First-principles data

RbCuAg2Se2 (C2/m) was studied in GW (G0W0 from r2SCAN), where its calculated electronic band gap equals 2.55 eV.
Within N12, orthorhombic WB is found to have a mean density of states in a window of roughly ±0.2 eV centred on E_F of 0.407 states/eV per atom and an average Fermi velocity of 6.441 10⁵ m/s.
Within DFT (r2SCAN), Ga3LaMg4 (P4/mmm, tetragonal) is found to have an a of 4.504 Å, a c of 8.889 Å, a ρ of 4.100 g/cm3 and an average nearest-neighbour interatomic distance of 2.747 Å.
BiFeO3 (P4mm) (+1.5% uniaxial strain along [100]) was studied in hybrid DFT (HSE06), where its calculated electronic band gap equals 2.90 eV.
Within r2SCAN+D3(BJ), C8H6BrN3O2 (P-1, triclinic) (-1.2% biaxial strain in the (001) plane) is found to have a hole effective mass (harmonic mean over directions) of 2.728 mₑ, an energy relative to the unstrained structure of 0.327 meV atom⁻¹ and an avg. in-plane stress (+ = tension) of -0.458 GPa.
NbKS3 (Amm2, orthorhombic) was studied in revM06 (remark: doubtful: the step to a band edge, which was taken from another method's bands, may not hold here), where its calculated minimum vertical band gap equals 3.213 eV.
In3Pt (I4/mmm, tetragonal) was studied in vdW-DF-cx, where its mean density of states in a window of roughly ±0.2 eV centred on E_F equals 0.436 states/eV per atom and its average Fermi velocity equals 8.995 10⁵ m/s.
Within DFT (r2SCAN), Ag4Y3LaO4 (I4mm, tetragonal) (+2% biaxial strain in the (100) plane) is found to have a cell volume per atom of 19.7 Å3/atom.
WPdSi (Pnma) (on the lattice of TiPdSi) was studied in DFT-PBEsol, where its average nearest-neighbour interatomic distance equals 2.422 Å and its average distance from the W site to its 15 nearest neighbors equals 2.928 Å.
Within MACE-MPA-0 (machine-learned potential), GaCdAgTe2Se (Cc, monoclinic) (+3% biaxial strain in the (100) plane) is found to have an energy relative to the unstrained structure of 12.06 meV atom⁻¹ and an avg. in-plane stress (+ = tension) of 2.000 GPa.
Within DFT-PBEsol, Ni3Sb4 (C2/m, monoclinic) (at 2.5 GPa) is found to have a mean density of states in a window of roughly ±0.2 eV centred on E_F of 0.473 states/eV per atom.
Within SG4, Pb4Sb6S13 (P1, triclinic) is found to have an effective mass of electrons of 0.36 mₑ.
Within DFT-PBEsol, Co3Mn (P63/mmc, hexagonal) (on the lattice of WCo3) (remark: doubtful) is found to have a magnetic moment of 0.02 μ_B/atom. Experimentally, unstrained Co0.75Mn0.25 (alloy, Fm-3m) has a saturation moment per atom of 0.5 μB (magnetisation).
Mn4TaTi (F-43m, cubic) was studied in SevenNet-0 (machine-learned potential), where its formation energy per atom equals -0.31 eV atom⁻¹.
In5NP2As2 (R3m, rhombohedral) was studied in DFT (r2SCAN), where its cell volume per atom equals 24.7 Å3/atom.
Sr2Rh4NiP3 (P-4m2) was studied in MACE-MPA-0 (machine-learned potential), where its cell volume per atom equals 17.1 Å3/atom.
Ta2MoOs (Fm-3m) was studied in DFT (LDA), where its mean density of states in a window of roughly ±0.2 eV centred on E_F equals 0.281 states/eV per atom and its average Fermi velocity equals 4.949 10⁵ m/s.
PtIr3Rh4Mn4Si4 (P-43m, cubic) was studied in DFT (LDA), where its magnetic moment equals 1.10 μ_B/atom.
Ag2BiNaCl6 (R3, rhombohedral) (at 6 GPa) was studied in DFT-PBEsol, where its effective mass of electrons equals 0.86 mₑ.
IrRu2O6 (P-3m1, trigonal) (+1.6% biaxial strain in the (0001) plane) was studied in M11-L, where its mean density of states in a window of roughly ±0.2 eV centred on E_F equals 0.310 states/eV per atom.
Within hybrid DFT (HSE06), Hf6NiAs2 (P-62m) is found to have a cell volume per atom of 18.8 Å3/atom.
Within MACE-MPA-0 (machine-learned potential), CdZnZr4S (P-1, triclinic) is found to have a lowest optical-branch frequency at the BZ center (negative for an imaginary mode) of 38.75 cm^-1.
Within PET-OMat-S (machine-learned potential), FeVMn4Ge2N2 (I422, tetragonal) is found to have a cell volume per atom of 11.1 Å3/atom.
Within DFT-PBEsol, LaTlSeTe (R3m) is found to have a compression modulus of 35 GPa.
Ni5IrTaTi (Pmm2, orthorhombic) (-1% biaxial strain in the (010) plane) was studied in HSE12, where its calculated electronic band gap equals 0.00 eV.
PbBi2Te2Se2 (P2/m) (+3% uniaxial strain along [100], other dimensions held) was studied in r2SCAN+rVV10, where its effective mass of electrons equals 0.22 mₑ.
AgMnAuAsTe4 (I-4) was studied in DFT (r2SCAN), where its formation energy per atom equals -0.11 eV atom⁻¹.
Within DFT (r2SCAN), Nb2VSi2C5 (P3m1, trigonal) is found to have a formation energy per atom of -0.01 eV atom⁻¹.
PtFeF6 (P-31c, trigonal) (spins ferromagnetic) was studied in mBEEF (remark: doubtful: it includes the strain energy of another functional's geometry), where its formation energy per atom equals -1.85 eV atom⁻¹.
Within hybrid DFT (HSE06), TiCr2S6 (C2/m) is found to have a calculated electronic band gap of 0.00 eV.
Al5Ru6Ta (Cmmm, orthorhombic) was studied in DFT (r2SCAN), where its mean density of states in a window of roughly ±0.4 eV centred on E_F equals 0.611 states/eV per atom.
ZnCu2Br2I2 (P1, triclinic) was studied in hybrid DFT (HSE06), where its compression modulus equals 20 GPa.